Computed values

## InSbTe3, sheet
WC results
computed electronic band gap: 0.0 eV

## K2PbSnBr6 (P4/mmm), under an applied pressure of 2 GPa
B3LYP results
computed electronic band gap: 1.4 eV

## NbWTe4, sheet, +3% biaxial strain in its plane
DFT-PBE results
computed electronic band gap: 0.0 eV

## LiInHf2O6 (R3), +2% uniaxial strain along [0001], other dimensions held
PBE0@PBE results
computed electronic band gap: 6.4 eV

## TiMo2N3 (P-6m2)
SCAN results
computed electronic band gap: 0.0 eV

## anatase HfO2 (I41/amd)
HSE03 results
computed electronic band gap: 5.9 eV
observed: HfO2 (amorphous): band gap 5.7 eV (electron energy loss spectroscopy)

## K2TaNbO6 (R3m)
HSE06@PBE results
computed electronic band gap: 4.1 eV
observed: KTa0.5Nb0.5O3 (alloy): band gap 3.6 eV

## Al3PAs2 (Cmc21), under uniaxial strain of +3% in the [010] direction, other dimensions fixed
HSE06@PBE results
computed electronic band gap: 2.3 eV

## PbSbS2Br (C2/m), +2% uniaxial strain along [100]
WC results
computed electronic band gap: 1.2 eV

## InPb2NbO6 (P4/mmm)
DFT-PBE results
computed electronic band gap: 0.9 eV

## NaMgBi (P4/nmm)
PBE0 results
computed electronic band gap: 1.4 eV

## WMoO6 (P4/nmm), (001) in-plane biaxial strain of -0.5%
DFT-r2SCAN results
computed electronic band gap: 0.5 eV

## TaW5 (P2/m)
DFT (LDA) results
computed electronic band gap: 0.0 eV

## Sc2InGa2N5 (R-3m), +2.25% biaxial strain in the (0001) plane
DFT-PBE results
computed electronic band gap: 0.9 eV

## W3NbS6Se2 (P3m1)
DFT (LDA) results
computed electronic band gap: 0.0 eV

## Ga3BAs4 (R3m)
r²SCAN+rVV10 results
computed electronic band gap: 0.2 eV

## Rb4HCl3 (I4/mmm)
MS2 results
computed electronic band gap: 4.2 eV

## LaN3O6 (R3m)
r²SCAN+rVV10 results
computed electronic band gap: 2.6 eV

## W4GaS8 (F-43m), (001) in-plane biaxial strain of -0.75%
vdW-DF2 results
computed electronic band gap: 0.0 eV

## HfSn3S2Se6 (P3m1), (0001) in-plane biaxial strain of -0.8%
HSE06@PBE results
computed electronic band gap: 1.1 eV

## cubic CsPbBr3 (Pm-3m), at 2 GPa
GW (G0W0@PBE) results
computed electronic band gap: 2.3 eV

## InSrH3 (Pm-3m), lattice fixed to that of LiSrH3
rVV10 results
computed electronic band gap: 0.0 eV

## Hf2Ta3V2C7 (R3m), (0001) in-plane biaxial strain of -1.2%
DFT-PBE results
computed electronic band gap: 0.0 eV

## Ga3AlP4 (Cm), biaxially strained by +3% in the (001) plane, cell otherwise fixed
LDA+SOC results
computed electronic band gap: 1.0 eV

## monoclinic NiWO4, (001) in-plane biaxial strain of +1.5%
mBJ results
computed electronic band gap: 3.0 eV
observed: unstrained NiWO4 (monoclinic wolframite, P2/c): band gap 3.0 eV (powder, 300 K, optical absorption)

## Sn2CSi5 (Cmm2), at 2 GPa
PBE0 results
remark: doubtful: the k-points may have missed a band edge, or a crossing of bands
computed electronic band gap: 0.4 eV

## GeZrTi2O8 (Cmm2)
GW (G0W0@PBEsol) results
computed electronic band gap: 3.2 eV

## Cs2TaNbO6 (Pmm2), (001) in-plane biaxial strain of -3.6%
HSE06@PBE results
computed electronic band gap: 3.9 eV

## Ga3AlN4 (P3m1)
DFT-PBE results
computed electronic band gap: 2.4 eV
observed: Al0.25Ga0.75N (alloy): optical gap 4.2 eV (film, nanostructure, 10 K, approximate absorption edge, waveguide layer in GaN quantum dot heterostructure, photoluminescence excitation)

## InAl3Sb4 (Amm2), -1% axial strain in the [001] direction
HSE06@PBE results
computed electronic band gap: 1.4 eV

## hexagonal Na3Sb
DFT-PBE results
computed electronic band gap: 0.4 eV
observed: band gap 1.1 eV (hexagonal, Na3As type, n-type)

## AuAsP2Se7 (C2)
r²SCAN+rVV10 results
computed electronic band gap: 0.7 eV